Simulation summary

DD-PBE0 predicts that trigonal Sn3PtS3Se5 [#156] has a calculated maximum gap around the Fermi energy of 0.789 eV and a calculated ε(lowest unoccupied) − ε(highest occupied) of 0.789 eV.

r2SCAN0 gives bromine on the oxygen site (site 1 of 2) in tetragonal Sr2MnAsO6 [#87] (substituted fraction x = 1/24) (remark: doubtful) a calculated maximum gap around the Fermi energy of 0.380 eV and a calculated ε(lowest unoccupied) − ε(highest occupied) of 0.000 eV.

DD-RSH-CAM predicts that gadolinium on the lanthanum site in rhombohedral LaGaO3 (substituted fraction x = 1/8) has a calculated maximum gap around the Fermi energy of 6.813 eV, a calculated ε(lowest unoccupied) − ε(highest occupied) of 6.813 eV, a total magnetization of the cell of 7 Bohr magnetons and a maximum local spin moment of 6.995 Bohr magnetons. In the lab, undoped LaGaO3 (Pnma) shows a band gap of 4.4 eV.

DD-RSH-CAM predicts that gallium on the molybdenum site in wolframite-type MgMoO4 (substituted fraction x = 1/4) (remark: doubtful) has a calculated maximum gap around the Fermi energy of 1.740 eV. As measured, MgMoO4 (C2/m) has an optical gap of 4.97 eV (the energy at which the edge's Urbach tails converge, from 100 to 500 K, by optical absorption, on a single crystal).

HISS predicts that a neutral W vacancy in InGaWO6 [P-421m] (36-atom cell) has a calculated maximum gap around the Fermi energy of 3.794 eV, a calculated ε(lowest unoccupied) − ε(highest occupied) of 3.794 eV, a total magnetization of the cell of 6 Bohr magnetons and a maximum local spin moment of 0.896 Bohr magnetons.

hybrid DFT (HSE06) gives a neutral Ta-on-Ga antisite in GaTaO4 [I41md] (48-atom cell) a calculated maximum gap around the Fermi energy of 2.926 eV and a calculated ε(lowest unoccupied) − ε(highest occupied) of 1.165 eV. Experiment gives undoped GaTaO4 (P2/c) a band gap of 4.61 eV (powder, diffuse reflectance).

hybrid DFT (HSE06) predicts that germanium on the antimony site (site 2 of 2) in monoclinic GaAlPSb [#6] (substituted fraction x = 1/8) has a calculated maximum gap around the Fermi energy of 0.651 eV and a calculated ε(lowest unoccupied) − ε(highest occupied) of 0.000 eV.

HSE06+D3(BJ) gives 1T-TiS2 a calculated maximum gap around the Fermi energy of 0.580 eV and a calculated ε(lowest unoccupied) − ε(highest occupied) of 0.580 eV. Experiment gives it a band gap of 0.17 eV (1T).

hybrid DFT (HSE06) gives titanium on the scandium site (4-fold site) in rhombohedral CaMgSc4O8 [#160] (substituted fraction x = 1/16) a calculated maximum gap around the Fermi energy of 3.611 eV, a calculated ε(lowest unoccupied) − ε(highest occupied) of 1.749 eV, a total magnetization of the cell of 1 Bohr magnetons and a maximum local spin moment of 0.870 Bohr magnetons.

DFT (r2SCAN) predicts that silicon on the aluminum site (site 1 of 6) in monoclinic Al2AsSb [#6] (substituted fraction x = 1/12) has a calculated maximum gap around the Fermi energy of 0.573 eV and a calculated ε(lowest unoccupied) − ε(highest occupied) of 0.000 eV.

optB86b-vdW gives chlorine on the oxygen site (3-fold site) in monoclinic Sr2Ta2O7 [#12] (substituted fraction x = 1/21) a calculated maximum gap around the Fermi energy of 2.946 eV and a calculated ε(lowest unoccupied) − ε(highest occupied) of 0.940 eV. Measurements on undoped Sr2Ta2O7 (Cmcm) find a band gap of 4.6 eV (powder).

DD-r2SCANH predicts that neutral interstitial hydrogen in trigonal Cs3H2Br [#164] (24 atoms/cell) has a calculated maximum gap around the Fermi energy of 2.737 eV, a calculated ε(lowest unoccupied) − ε(highest occupied) of 2.358 eV, a total magnetization of the cell of 1 Bohr magnetons and a maximum local spin moment of 0.034 Bohr magnetons.